DFT results

formula; space group; system; method; remark; result; experimental value
TiSi3O8; P2/m, monoclinic; +1% biaxial strain in the (001) plane; PBE0; -; calculated VBM–CBM gap 3.58 eV; -
ferberite (WFeO4); -; -; r2SCAN; -; "crystallographic density Dx 7.646 g/cm³; avg. NN distance rNN 1.894 Å; lattice parameter a 4.679 Å; length of lattice vector b 5.686 Å; c 4.958 Å; lattice angle β of the conventional cell 90.19 °"; density 7.5 g/cm³, a = 4.725, b = 5.696, c = 4.95 Å (neutron powder diffraction, on the paper's own axes)
SnZnNa2Se4; I-42m, tetragonal; at 1 GPa; HSE06; -; calculated VBM–CBM gap 2.47 eV; -
Ruddlesden-Popper ZrBa2O4; -; +3% shear strain between [001] and [100]; HSE06; doubtful; effective mass of electrons 0.53 m_e; -
AlScY2N4; C2/m, monoclinic; -; SCAN; -; calculated Eg (direct) 1.659 eV; -
FeCo2Pt5; Cmmm; -; EAM (force field); without LO-TO splitting; maximum zone-center phonon frequency (no LO-TO splitting) 226 cm^-1; -
TaRh2; Cmcm; -; BLYP; -; density of states within about 0.2 eV of the Fermi energy 0.681 states/eV per atom; -
AlTlRb2Cl6; P4/mmm, tetragonal; -; TPSS; -; density of states within about 0.2 eV of the Fermi energy 0.090 states/eV per atom; -
PdCs2F3I; Amm2, orthorhombic; -; HSEsol; -; calculated Eg (direct) 2.523 eV; -
K4CdAs2; R-3m; -; r2SCAN; -; "single-crystal elastic constant C33 39.70 GPa; single-crystal elastic constant C44 4.76 GPa; Voigt-Reuss-Hill Poisson ratio ν_VRH 0.291; longitudinal sound speed in the polycrystalline material 3.209 km s⁻¹; transverse elastic wave velocity in the polycrystal 1.743 km s⁻¹; Debye temperature (elastic) 171.6 K"; -
VMnCoPt; Pmmm; -; PBEsol+SOC; doubtful; "density of states within about 0.2 eV of the Fermi energy 0.715 states/eV per atom; maximum spin magnetic moment on a single atom 1.998 μ_B; maximum absolute local orbital moment 0.064 μ_B"; -
CuLiRbSe2; I-4m2, tetragonal; -; LDA; -; calculated VBM–CBM gap 0.00 eV; -